Simulation summary

wolframite nickel(II) tungstate, spins ferromagnetic by LDA (remark: doubtful: it includes the strain energy of another functional's geometry) => formation enthalpy -2.0 eV per atom; vs experimental value: NiWO4 (monoclinic, P2/c): formation enthalpy = -1128.8 kJ/mol, or -1.9499 eV/atom (298 K)
Y4Sc3AlN8 (P2/m) by PET-OMat-S (machine-learned potential) => modulus of rigidity (Hill average) 111.2 GPa, VRH Young's modulus 273.4 GPa, Poisson's ratio (Voigt–Reuss–Hill average) 0.230, isotropic aggregate VP 7.868 km/s, vt (polycrystal) 4.662 km/s, Debye temperature from elastic constants 657.6 K
Cu2ScN2I (I-4m2) by BLYP => formation enthalpy -0.4 eV per atom
In₆AlGaS₈ (Amm2) by GGA-PBE => electron band mass 0.53 m₀
Sn₃Ge₃N₈ (Pm), +0.75% biaxial strain in the (001) plane by PET-OMAD-S (machine-learned potential) => energy relative to the unstrained structure 0.916 meV atom⁻¹, mean in-plane stress σ∥ (positive = tensile) 1.374 GPa
LiMoN₂ (R3m) by LDA => calculated Eg 0.0 eV
YInGa₂Al₂P₆ (Cm) by GGA-PBEsol => volume per atom 23 Å³/atom
CoPt₃Cu₂ (P3m1), -1.5% biaxial strain in the (11-20) plane by GGA-PBEsol => lattice strain Δd/d0 of the (11-20) planes 1.289 %
Ga₄Sb₃P (P-43m), on the lattice of In4Sb3P by PET-OMAD-S (machine-learned potential) => isotropic aggregate VP 3.411 km/s, vt (polycrystal) 2.306 km/s, Debye temperature from elastic constants 235.8 K
Zn₄Te₃Se (P-43m) by GGA-PBE => electron band mass 0.09 m₀
rutile-type zirconium dioxide, +0.5% biaxial strain in the (001) plane by GGA-PBEsol => calculated Eg 3.6 eV; vs experimental value: ZrO2 (phase not stated): band gap = 5.8 eV (gate oxide)
MgZnO₂ (Cmmm) by HSE06 => calculated minimum direct band gap 3.645 eV; vs experimental value: MgZnO2 (alloy, P63mc): band gap = 4.5 eV (film)